Calculated properties

PBE0@PBE run on Ge₄SSe₂Te (Cm) finished: calculated energy gap = 1.57 eV
PBEsol+D3(BJ) run on gallium nitride, (10-10) biaxial strain, ε = +2.4% (remark: without LO-TO splitting) finished: highest phonon wavenumber at q = 0 (without LO–TO splitting) = 656 cm^-1 [measured: unstrained GaN (P63mc): highest zone-centre phonon 692 cm⁻¹ (300 K, inelastic x-ray scattering)]
GGA-PBE run on Co₂Cu₂InAl (P-6m2) finished: ΔH_f = 0.03 eV per atom
GGA-PBEsol run on Pb₂TiTaO₆ (P4/mmm), uniaxial [110] strain of +1.6% (remark: doubtful) finished: largest atomic spin magnetic moment = 0.000 μ_B